DFT results

According to r²SCAN+rVV10, Mn6AlGe in C2/m has a G of 87 GPa and a Young's modulus of elasticity of 211 GPa.

At the DD-RSH-CAM with spin-orbit coupling level, ZnMoTeO6 in P21212 shows a computed minimum direct energy gap less the fundamental gap with the dielectric-dependent range-separated hybrid DD-RSH-CAM of 0.13 eV.

At the r²SCANh level, triclinic copper metavanadate in P-1, no. 2 (remark: the magnetic order is undecided) shows a largest atom-resolved magnetic moment of 0.72 Bohr magnetons, a μ_0M_s of 0.11 T and an energy of the lowest non-ferromagnetic order relative to the ferromagnetic state of 0.0 meV per magnetic atom. In the lab, it shows an ordered moment of 0.7 μB (triclinic, for Cu, 0 K, powder neutron diffraction with NMR extrapolation).

At the DFT (r2SCAN) level, orthorhombic barium metaplumbate shows a formation energy of -1.92 eV atom⁻¹.

At the BEEF-vdW, on RPBE's structures level, the (10-10) facet of hexagonal Li2Pd3Pb3 in P6_3/mcm, no. 193 shows a H adsorption energy (BEEF-vdW) of -0.15 eV, a BEEF-vdW-computed energy of adsorption for CO of -0.69 eV and a BEEF-vdW adsorption energy difference E_ads(H) − E_ads(CO) of 0.55 eV.

According to r²SCAN+rVV10, the (310) surface of Nb in Im-3m has a surface energy σ of 2.71 J/m^2. In experiments on Nb (Im-3m), the mean surface energy is 2.1 J/m² (high temperature, near melting point).

At the DFT (r2SCAN) level, orthorhombic Sc3Ni2Si3 in Cmcm, no. 63 shows a K_0 of 130 GPa.

At the DFT (r2SCAN) level, cubic Mn2FeCo in F-43m, no. 216 shows a D_calc of 7.39 g cm⁻³, an energy above the convex hull of competing phases of 207 meV atom⁻¹, a cohesive energy (E_coh) of 3.92 eV atom⁻¹ and an electronic density of states at the Fermi level N(E_F) of 0.87 per eV per atom.

At the DFT (r2SCAN) level, U3Ni4Si4 in Immm shows a mean E_vac for a set of vacancies of 2.07 eV.

At the DFT (r2SCAN) level, the (110) surface of Mo5Ge3 in I4/mcm shows a surface energy σ of 1.72 J/m^2.

According to DFT (r2SCAN), the (102) facet of tetragonal Zn2GaPN4 in I-4, no. 82 has a surface energy σ of 2.12 J/m^2.

At the DFT (r2SCAN) level, cubic AuGa2 in Fm-3m, no. 225 shows a lowest formation energy of an A_B + B_A antisite defect pair of 0.88 eV.

At the DFT (r2SCAN) level, monoclinic Rh5Pt2 in C2/m, no. 12 shows a Wulff-averaged surface energy of 2.19 J/m^2, a fraction of the Wulff shape covered by the predominant {hkl} family of 36 %, a flatness of the equilibrium crystal habit of 1, an elongation of the equilibrium crystal shape of 1.01, a Wadell sphericity of the Wulff polyhedron of 0.92 and a formation energy E_f of 5 nm NPs of 0.228 eV atom⁻¹.

At the DFT (r2SCAN) level, the (11-21) surface of Er3Si5 in P-62m shows a surface energy σ of 1.06 J/m^2.

At the DFT (r2SCAN) level, orthorhombic PtGeSe in Pca2_1, no. 29 shows a r2SCAN-calculated ε_inf of 18.81.

According to DFT (r2SCAN), Sc6SeS5 in C2/m has a G of 57 GPa and a Young's modulus of elasticity of 143 GPa.

According to DD-RSH-CAM with spin-orbit coupling, orthorhombic Cd2TiO4 in Pbam, no. 55 has a computed band gap E_g of 3.81 eV.

According to DFT (r2SCAN), trigonal Sr2VCl6 in P321, no. 150 (remark: the magnetic order is undecided) has a largest atom-resolved magnetic moment of 2.50 Bohr magnetons, a μ_0M_s of 0.04 T and an energy of the lowest non-ferromagnetic order relative to the ferromagnetic state of 0.0 meV per magnetic atom.

According to DFT (r2SCAN), cubic Ba2ZnMoO6 in Fm-3m, no. 225 has a K_0 of 141 GPa.

According to r²SCAN+rVV10, tetragonal GaSiO3 in P4_32_12, no. 96 has a formation energy of -2.37 eV atom⁻¹.

At the hybrid DFT (HSE06) level, orthorhombic AgCd2GaTe2S2 in Fmm2, no. 42 shows a computed band gap E_g of 1.50 eV.

At the DFT (r2SCAN) level, LaBiTe in P4/nmm shows a G of 31 GPa and a Young's modulus of elasticity of 78 GPa.

According to DFT (r2SCAN), the (110) facet of B2 ruthenium aluminide in Pm-3m, no. 221 has an E_vac − E_F of 4.77 eV.

At the the study of a defect (r²SCAN, against HSE06's band edges) level, Pd(Sc) in cubic Y3ScO6 in Ia-3, no. 206 shows a defect formation enthalpy at mid-gap E_F under the growth conditions most favourable to the defect of 1.29 eV.

According to DFT (r2SCAN), the (112) facet of tetragonal LaPd2B2C in I4/mmm, no. 139 has a surface energy σ of 1.18 J/m^2.

At the DFT-PBEsol level, cubic Li2IrIn in F-43m, no. 216 shows a V/N of 15.1 Å3/atom. In experiments on Li2IrIn (Fm-3m), the volume is 17.01 Å³/atom (diffraction).

At the DFT (r2SCAN) level, the (11-20) facet of trigonal Mg17CdZn18Se18S18 in P3m1, no. 156 shows a VBM depth below vacuum of 6.22 eV.

At the DFT (r2SCAN) level, Be15CrS16 in R3m (remark: the magnetic order is undecided) shows a largest atom-resolved magnetic moment of 3.15 Bohr magnetons, a μ_0M_s of 0.10 T and an energy of the lowest non-ferromagnetic order relative to the ferromagnetic state of 0.0 meV per magnetic atom.

According to DFT (r2SCAN), the (01-18) facet of rhombohedral Fe4CoIn2 in R-3m, no. 166 has a surface energy σ of 1.40 J/m^2.

According to r²SCAN+rVV10, the (211) facet of cubic CaIn3 in Pm-3m, no. 221 has an E_vac − E_F of 3.63 eV.

According to DFT (r2SCAN), cubic Zn4Te3S in P-43m, no. 215 has a computed smallest direct band-gap energy E_g,dir of 1.53 eV.

According to DFT (r2SCAN), the (411) facet of tetragonal Nb4WSi3 in I4/mcm, no. 140 has an E_vac − E_F of 4.16 eV.